Computed values

- Ga4AlAs5 (Imm2): PET-OMat-S (machine-learned potential) (remark: without LO-TO splitting) maximum zone-center phonon frequency (no LO-TO splitting) 348 cm⁻¹
- Mg₂HgZn₂Te₅ (R3m, No. 160), 1 GPa: DFT-r2SCAN (remark: without LO-TO splitting) maximum zone-center phonon frequency (no LO-TO splitting) 292 cm⁻¹
- ScPdGa (P6̄m2, No. 187): PET-OMat-S (machine-learned potential) (remark: without LO-TO splitting) maximum zone-center phonon frequency (no LO-TO splitting) 218 cm⁻¹
- NbTiRuC (P6̄m2, No. 187): SCAN+rVV10 V/N 13 Å³ per atom
- Ba₂HgIn (Fm3̄m, No. 225): DFT-HSE06 lowest zone-center optical phonon frequency (negative if imaginary) 40.53 cm⁻¹
- ZrSc (Pmma, No. 51), m/n superlattice, m = 3, n = 3: DFT-PBEsol room-temperature resistivity 124 uOhm cm
- Li₃TaS₄ (P4̄3m, No. 215): DFT-PBEsol (remark: doubtful) electron effective mass 1.36 m_e
- AgBS₂ (C2/m, No. 12): DFT-r2SCAN V/N 18 Å³ per atom
- MgInAlTe₄ (I4̄, No. 82): HLE17 electron effective mass 0.28 m_e
- ruthenium(III) bromide (RuBr₃) (C2/m, No. 12): r2SCAN+rVV10 maximum local spin moment 0.791 μ_B; vs experiment: RuBr3 (BiI3-type honeycomb, R-3): ordered moment 0.74 μB (for Ru, 3 K, neutron powder diffraction)
- SbGa₂B₂P₅ (R3m, No. 160), 1.5 GPa: DFT-PBEsol V/N 17 Å³ per atom
- Ca3NSb (Pm-3m): HSE06@PBE calculated lowest direct band-gap energy E_dir 1.327 eV
- IrGe₂ (Pnnm, No. 58): DFT-r2SCAN mean density of states in a window of roughly ±0.2 eV centred on E_F 0.393 states/eV per atom, isotropically averaged Drude plasma energy 5.044 eV, direction-averaged ρλ 13.26 10⁻¹⁶ Ω m²
- AgAu₂Al (P6₃/mmc, No. 194): DFT-PBEsol lowest zone-center optical phonon frequency (negative if imaginary) 49.87 cm⁻¹
- AuCu6Zn (P4/mmm): MACE-MPA-0 (machine-learned potential) heat of formation 0.0 eV atom⁻¹
- Li2AlGaI8 (C2): HSEsol (remark: doubtful: it includes the strain energy of another functional's geometry) excess enthalpy over a mechanical mixture of I4̄ LiGaI₄ and I4̄ LiAlI₄ 0.040 meV atom⁻¹